Simulation summary

According to DFT-HSE06, CsAsF6 (R-3) has a calculated min. direct gap of 8.39 eV.
According to DFT-r2SCAN, the (10-11) surface of RuRh (P-6m2) has a surface energy per unit area of 2.71 J m⁻².
According to r2SCAN+rVV10, hexagonal Al<sub>4</sub>SiC<sub>4</sub> has a magnetization M of 0.00 μ_B/atom.
At the diffusion Monte Carlo on cohesion (with LDA's fixed nodes) level, cryolite-type Na<sub>3</sub>ScCl<sub>6</sub> shows an E<sub>coh</sub> (DMC) of 3.81 eV/atom.
According to the RPA on the volume (on r2SCAN's orbitals), Li<sub>5</sub>GaF<sub>8</sub> (Cmmm) has a RPA equilibrium volume of 9.69 Å3/atom.
According to DFT-r2SCAN, V<sub>3</sub>Co<sub>20</sub>B<sub>6</sub> (Fm-3m) has a density of 8.30 g/cm³, a decomposition energy ΔE<sub>d</sub> (compound minus competing phases) of 65 meV atom⁻¹, a cohesive energy (E<sub>coh</sub>) of 5.21 eV/atom and a DOS(E<sub>F</sub>) of 0.79 per eV per atom.
In the lab, CdSe (P63mc) shows a volume of 28.05 Å³/atom (diffraction). At the HSE06+D3 level, zinc-blende CdSe (F-43m) shows a V/N of 27.7 Å3/atom.
At the DFT-r2SCAN level, Ag<sub>3</sub>Ga(PO<sub>4</sub>)<sub>2</sub> (C2/m) shows a V/N of 11.8 Å3/atom.
According to DFT-r2SCAN, CeNiC<sub>2</sub> (Amm2) has a density of 7.02 g/cm³, a decomposition energy ΔE<sub>d</sub> (compound minus competing phases) of -46 meV atom⁻¹, a cohesive energy (E<sub>coh</sub>) of 6.30 eV/atom and a DOS(E<sub>F</sub>) of 0.46 per eV per atom.
At the diffusion Monte Carlo on cohesion (with LDA's fixed nodes, against r2SCAN) level, magnetoplumbite-type CaAl<sub>12</sub>O<sub>19</sub> shows a DMC correction to E<sub>coh</sub> of 0.01 eV/atom.
According to DFT-r2SCAN, the (10-11) surface of BaThN<sub>2</sub> (R-3m) has a surface energy per unit area of 0.79 J m⁻².
According to r2SCAN+rVV10, RbNa<sub>2</sub>P (Pmmn) has a calculated bandgap energy of 0.62 eV.